Simulation summary

Calculations on the V_P^{0} defect (next to 2 B) in orthorhombic Ga3BNP3 in #38 (supercell of 32 atoms) with r²SCAN+rVV10+SOC yield a computed largest eigenvalue gap in the neighborhood of the Fermi level of 0.437 eV and a computed energy of the lowest unoccupied state relative to the highest occupied state of 0.000 eV.

When bulk GdMnO3 (Pnma) is measured, the band gap is 1.2 eV (UV-visible absorption). With HSE12, we obtain for the (100) surface of perovskite GdMnO3 (11.1 Å thick film) (remark: not the ground state) a computed bandgap of 2.2 eV.

Calculations on monoclinic CdHg4S5 in #8 with Stillinger-Weber (force field) yield a lowest optical phonon frequency at Γ (imaginary shown as negative) of 60.83 cm⁻¹.

Experiment gives bulk BaTiO3 (tetragonal, P4mm) a band gap of 3.3 eV. Calculations on the (100) surface of monoclinic BaTiO3 in #12 (12.9 Å thick film) with HISS yield a computed bandgap of 5.7 eV.

With vdW-DF, we obtain for Co substituting for Pd (4-fold site) in BaPd2P2 in Cmme (1 in 12) a DOS near EF (about ±0.4 eV) of 0.539 states/eV per atom.

Calculations on the (11-20) surface of trigonal RaCa2As2 in #164 (12.2 Å thick film) with r²SCAN yield an ionization potential of 3.7 eV.

With r²SCAN+D3(BJ)-ATM, we obtain for the (11-20) surface of rhombohedral Ba4SiGe in #166 (5.5 Å thick film) an E_vac − E_CBM of 2.0 eV.

Calculations on trigonal Co3Ni2Cu5 in #156 with PBEsol+DMFT yield a largest long-lived d-shell local moment in the paramagnetic state of 1.005 Bohr magnetons and a maximum short-time (τ = 0) d-shell moment of 1.677 Bohr magnetons.

Calculations on the As_Te defect (6-fold site) in rhombohedral Te4O9 in #148 (substitution level 1/8) with rev-vdW-DF2 (remark: doubtful) yield a M_tot per cell of 0.307 Bohr magnetons and a largest single-site spin moment (m_max) of 0.019 Bohr magnetons.

Calculations on the Sn_Si defect in tetragonal Hf3Si2 in #127 (substitution level 1/12) with SevenNet-0 (machine-learned potential) yield a substitution energy of 1.4 eV.

Calculations on Ge substituting for Si in V4SiSb2 in C2/c (1 in 4) with vdW-DF2 yield a DOS near EF (about ±0.4 eV) of 0.864 states/eV per atom.

Calculations on tetragonal CrMn2Ga in #123 with SevenNet-0 (machine-learned potential) (remark: doubtful: it relaxed to a cell whose proportions differ from the given one's by over 8%) yield a mean atomic volume of 12 Å³ per atom.

With rVV10, we obtain for the Lu_Zr defect (site 3 of 3) in monoclinic HfZr3S6Se2 in #10 (substitution level 1/6) a substitution energy of 0.2 eV.

Calculations on a neutral H interstitial in Sr2FePbO6 in P21/c (40-atom cell, from the pure elements) with HSE (remark: not the ground state; doubtful: it includes the strain energy of another functional's geometry) yield an energy of formation of -1.2 eV.

Calculations on tetragonal Ba3Sr3La2In8 in #139 with HSE yield a computed bandgap of 0.0 eV.

With SG4, we obtain for a neutral Ba-on-Ca antisite in Ba3Ca in P4/mmm (32-atom cell, Ca-rich) (remark: doubtful: it includes the strain energy of another functional's geometry) an energy of formation of -0.2 eV.

With MACE-MPA-0 (machine-learned potential), we obtain for the (001) surface of Li2TeS3 in P21/c (7.7 Å film) a surface formation energy of 0.2 J/m2.

Calculations on the Si_Sb defect (6-fold site) in a sheet of Bi2Sb2S3Se3 (substitution level 1/12) with GGA-PBEsol yield a cell parameter a of 4.021 angstrom, a unit-cell edge length b of 9.781 angstrom, a geometric thickness (center to center of the outermost atoms) of 5.924 angstrom and a per-atom area change ΔA/A0 of 0.584 %.

Calculations on the (10-10) surface of hexagonal Mg2RuGa in #194 (11.2 Å thick film) with HSE yield a DOS near EF (about ±0.2 eV) of 0.491 states/eV per atom.

Calculations on the Pb_In defect in cubic LiZrPdIn in #216 (substitution level 1/8) with r²SCAN yield a cell parameter a of 6.526 angstrom, an average distance from the dopant site to its 8 nearest neighbors of 2.859 angstrom and a per-atom volume change ΔV/V0 of 0.745 %.

Calculations on Mg7BiTe8 in Cm (close pair) with WC (remark: doubtful: it includes the strain energy of another functional's geometry) yield a pair interaction energy (negative = attractive) of -1.515 eV.

With r²SCAN+D3(BJ)-ATM, we obtain for the Li_i^{0} defect in triclinic KMgH9C2O10 in #2 (46-atom supercell, referenced to the pure elements) (remark: doubtful: it includes the strain energy of another functional's geometry) an energy of formation of 0.9 eV.

Calculations on KNa2GaH6 in Fm-3m with GGA-PBEsol yield a formation energy per atom of 0.0 eV per atom.

Calculations on tetragonal Ti4Ta4C7N in #121 (middle impurity pair) with GGA-PBEsol yield a DOS near EF (about ±0.4 eV) of 0.304 states/eV per atom.

With r²SCAN, we obtain for tetragonal RbHI2 in #140 a K0 of 10 GPa.

Calculations on the (010) surface of CsCo3O6 in C2/m (8.4 Å film) with HSE yield a largest single-site spin moment (m_max) of 2.271 Bohr magnetons.

Calculations on monoclinic W3Si5C8 in #6 with HISS yield a DOS near EF (about ±0.4 eV) of 0.234 states/eV per atom.

With LDA, we obtain for the S_Cl defect (site 3 of 3) in a sheet of VNICl3 (5.56% S substitution) a M_tot per cell of 1.001 Bohr magnetons and a largest single-site spin moment (m_max) of 0.285 Bohr magnetons.

Calculations on Ga substituting for Sb in Hf4SbAs2P in P-6m2 (1 in 4) with r²SCAN yield a cell parameter a of 3.798 angstrom, a cell length c of 12.89 angstrom, an average distance from the dopant site to its 6 nearest neighbors of 2.789 angstrom and a per-atom volume change ΔV/V0 of -0.733 %.

Calculations on the Sn_Ga defect in rhombohedral CoGaB2O6 in #148 (substitution level 1/4) with GGA-PBEsol (remark: doubtful: the cells may be in different spin or electronic states, so their differences needn't come from the stated change) yield a substitution energy of 2.9 eV.

Calculations on the Be_Pt defect in fluorite-type PtSn2 (substitution level 1/8) with EV93 yield a DOS near EF (about ±0.4 eV) of 0.346 states/eV per atom.

As measured, FeB4 (Pnnm) has a volume of 7.28 Å³/atom (diffraction). With PET-OMat-S (machine-learned potential), we obtain for orthorhombic FeB4 in #58 a mean atomic volume of 7 Å³ per atom.